Calculated properties

formula  space group  system  method  remark  result  measured
CuAgGeSeTe₂  P2₁, no. 4  -  PET-OMat-S (machine-learned potential)  -  formation energy -0.12 eV/atom  -
ZnSnAsSb  I212121  -  r²SCAN  -  formation energy -0.16 eV/atom  -
BaAuGa₂Si  I4mm, no. 107  -  GGA-PBEsol  -  elastic tensor component C33 105.1 GPa; elastic tensor component C44 45.36 GPa; direction-averaged Drude plasma frequency 4.554 eV; in-plane Drude plasma frequency 4.942 eV; Drude ħω_p (c-axis component) 3.659 eV; direction-averaged ρλ 16.95 10⁻¹⁶ Ω m²  -
SnO2  Ibam  -  HSE  -  volume per atom 17.0 A^3/atom  SnO2 (P42/mnm): volume = 11.91 Å³/atom (diffraction)
Mg₃TaIr₄  P4/mmm, no. 123  -  GGA-PBEsol  without LO-TO splitting  highest phonon wavenumber at q = 0 (without LO–TO splitting) 364 cm-1  -
ordered ZnS₀.₂Te₀.₈  R3m, no. 160  +2.25% shear deformation between [11-20] and [0001]  Stillinger-Weber (force field)  -  energy difference ΔE with respect to the unstrained lattice 0.972 meV per atom; shear stress 0.520 GPa  -
211 MAX phase Ta₂AlC  -  (10-10) in-plane biaxial strain of +2.4%  GGA-PBEsol  -  volume per atom 14.5 A^3/atom  -
TiRuAl₂  Fm-3m, no. 225  -  PBEsol+DMFT  -  maximum dynamically screened moment of a d shell in the paramagnetic state 0.473 Bohr magnetons; max. d-shell μ_inst 1.682 Bohr magnetons; quasi-particle mass in units of the bare band mass 1.335  -
ScZrN₂  P4/mmm, no. 123  uniaxially strained by -1.5% along [110]  HSE  -  DOS near E_F (about ±0.2 eV) 0.182 states/eV per atom; mean Fermi velocity ⟨v_F⟩ 10.58 10⁵ m/s; energy difference ΔE with respect to the unstrained lattice 4.042 meV per atom; applied uniaxial stress (σ > 0 for tension) -7.880 GPa  -
Zr₂VB₄  Immm, no. 71  -  GGA-PBEsol  -  θ_D from elastic constants 742.3 K  -
Zn₆ZrO₈  Fm-3m, no. 225  -  GGA-PBEsol  -  computed VBM–CBM gap 1.11 eV  -
TaRu3RhAl3  Amm2  -  r²SCAN  -  volume per atom 13.9 A^3/atom  -
K₂CdGeS₄  C2, no. 5  -  r²SCAN  -  average electron effective mass 0.37 m_e  -
ordered VW₀.₅Mo₀.₅  Fm-3m, no. 225  at 3 GPa  GGA-PBEsol  -  volume per atom 13.9 A^3/atom  -
Hg3MgSSe3  Pm  -  HSE  -  formation energy -0.57 eV/atom  -
D022 NbPd3  I4/mmm  +5.4% shear strain between [110] and [001]  PET-MAD-S 1.6 (machine-learned potential)  without LO-TO splitting  highest phonon wavenumber at q = 0 (without LO–TO splitting) 206 cm-1  -
Cu3NiAl8  Pm-3m  -  GGA-PBEsol  -  volume per atom 15.5 A^3/atom  -
SiS2  C2221  -  r²SCAN  -  density 2.125 g/cm^3; average distance from each atom to its closest neighbor 2.131 Å; unit-cell parameter a 5.435 Å; lattice parameter b 10.63 Å; lattice constant c 9.980 Å; average S-site bond length (2 nearest neighbors) 2.137 Å  SiS2 (orthorhombic, Ibam): density = 2.02 g/cm³
GaAlNAs  P-4m2  on the lattice of GaAlNP  optB88-vdW  -  computed VBM–CBM gap 0.00 eV  -
Na₂TaSBr₅  I4mm, no. 107  -  r²SCAN  -  formation energy -1.38 eV/atom  -
BeHg₃S₄  I-42m, no. 121  -  GGA-PBEsol  without LO-TO splitting  highest phonon wavenumber at q = 0 (without LO–TO splitting) 506 cm-1  -
ordered Hf₀.₂Zr₀.₈  Immm, no. 71  (010) in-plane biaxial strain of -2%  r²SCAN  -  lowest q = 0 optical phonon frequency ν_opt (minus sign if imaginary) 66.53 cm-1  -
HfNbCr4  F-43m  -  DFT-LDA  doubtful: it includes the strain energy of another functional's geometry  formation energy -0.07 eV/atom  -
NaLi2TaSSe3  Cm  -  sX-LDA  doubtful: it includes the strain energy of another functional's geometry  enthalpy of mixing ΔH_mix from the R3m end members Li₃TaSSe₃ and Na₃TaSSe₃ -3.505 meV per atom  -
LaScIn₂O₆  R-3, no. 148  uniaxially strained by +1.6% along [11-20]  HSE06+BSE  -  real part of the complex refractive index at 589 nm with excitonic effects 2.059  -
Al₄N₃As  R-3m, no. 166  -  SOGGA  -  volume per atom 10.7 A^3/atom  -
Ba2MnZn2As2O2  I4/mmm  +1% biaxial strain in the (001) plane  HSE  -  computed VBM–CBM gap 0.00 eV  -
ordered In₀.₄Ga₀.₂Al₀.₄As  R3m, no. 160  -  r²SCAN  -  lowest q = 0 optical phonon frequency ν_opt (minus sign if imaginary) 37.10 cm-1; average lattice thermal conductivity at 300 K 19.19 W/m-K; κ_L perpendicular to c at 300 K 23.04 W/m-K; direction-averaged lattice contribution to the thermal conductivity at 300 K with every element isotopically pure 19.26 W/m-K  -
LuVO4  Cmcm  -  r²SCAN+rVV10  -  formation energy -3.20 eV/atom  -
cubic magnesium dioxide  -  uniaxially strained by -3% along [001]  MACE-MPA-0 (machine-learned potential)  without LO-TO splitting  highest phonon wavenumber at q = 0 (without LO–TO splitting) 769 cm-1  -
AgCu5  P4/mmm  -  PET-OMAD-S (machine-learned potential)  without LO-TO splitting  highest phonon wavenumber at q = 0 (without LO–TO splitting) 246 cm-1  -
SnPtS₂TeSe  C2/m, no. 12  -  rVV10  without LO-TO splitting  highest phonon wavenumber at q = 0 (without LO–TO splitting) 281 cm-1  -